{"formula": "BiMn3IO24Se7", "sg": "P1", "xc": "HSE06", "atomic volume [Å³/atom]": 16}
{"formula": "AlOsRe4WV3", "sg": "I4/mmm", "xc": "r2SCAN", "atomic volume [Å³/atom]": 14}
{"formula": "W7TcSi2", "sg": "P4/mmm", "xc": "r2SCAN", "atomic volume [Å³/atom]": 15}
{"formula": "NaHfBO4", "sg": "Pnma", "xc": "HSE06", "atomic volume [Å³/atom]": 11}
{"formula": "SrZnO2", "sg": "Pnma", "xc": "HSEsol", "atomic volume [Å³/atom]": 13, "experiment": "volume 13.90 Å³/atom (diffraction)"}
{"formula": "Cs2Cu2MgI6", "sg": "P21/m", "xc": "r2SCAN+rVV10", "atomic volume [Å³/atom]": 37}
{"formula": "TaBa2F9", "sg": "P-62m", "xc": "r2SCAN", "atomic volume [Å³/atom]": 14}
{"formula": "WMgN2", "sg": "P-6m2", "xc": "r2SCAN", "atomic volume [Å³/atom]": 10}
{"formula": "Sc4K3Te8", "sg": "P6_3/mmc", "xc": "r2SCAN+rVV10", "atomic volume [Å³/atom]": 33}
{"formula": "Bi5AgNi4", "sg": "Cmcm", "xc": "rev-vdW-DF2", "atomic volume [Å³/atom]": 21}
{"formula": "Ni7ZnP2", "sg": "I4/mmm", "xc": "r2SCAN", "atomic volume [Å³/atom]": 11}
{"formula": "TlCu14In7Ga6O28", "sg": "P-3", "xc": "r2SCANh", "atomic volume [Å³/atom]": 12}
{"formula": "Zn26PbTe27", "sg": "F-43m", "xc": "r2SCAN+rVV10", "atomic volume [Å³/atom]": 29}
{"formula": "Si2AsH4", "sg": "Fddd", "xc": "r2SCAN", "atomic volume [Å³/atom]": 31}
{"formula": "Cu2SiSeS2", "sg": "Cc", "xc": "HSE06", "atomic volume [Å³/atom]": 19}
{"formula": "Ag3GeTe4", "sg": "I-42m", "xc": "r2SCAN+rVV10", "atomic volume [Å³/atom]": 31}
{"formula": "PbCa2F6", "sg": "P-3m1", "xc": "r2SCAN+rVV10", "atomic volume [Å³/atom]": 15}
{"formula": "PrRuGe2", "sg": "Cmcm", "xc": "r2SCAN", "atomic volume [Å³/atom]": 20}
{"formula": "CeGdN2", "sg": "R-3m", "xc": "r2SCAN", "atomic volume [Å³/atom]": 16}
{"formula": "WTeSe", "sg": "Pnma", "xc": "r2SCAN+rVV10", "atomic volume [Å³/atom]": 24}
{"formula": "WAs2", "sg": "C2/m", "xc": "r2SCAN", "atomic volume [Å³/atom]": 17}
{"formula": "Ba6BiScB6O18", "sg": "R-3", "xc": "r2SCAN+rVV10", "atomic volume [Å³/atom]": 14}
{"formula": "ThTe4", "sg": "I222", "xc": "r2SCAN+rVV10", "atomic volume [Å³/atom]": 34}
{"formula": "IrGe", "sg": "Pnma", "xc": "PBEsol", "atomic volume [Å³/atom]": 15, "experiment": "volume 15.37 Å³/atom (diffraction)"}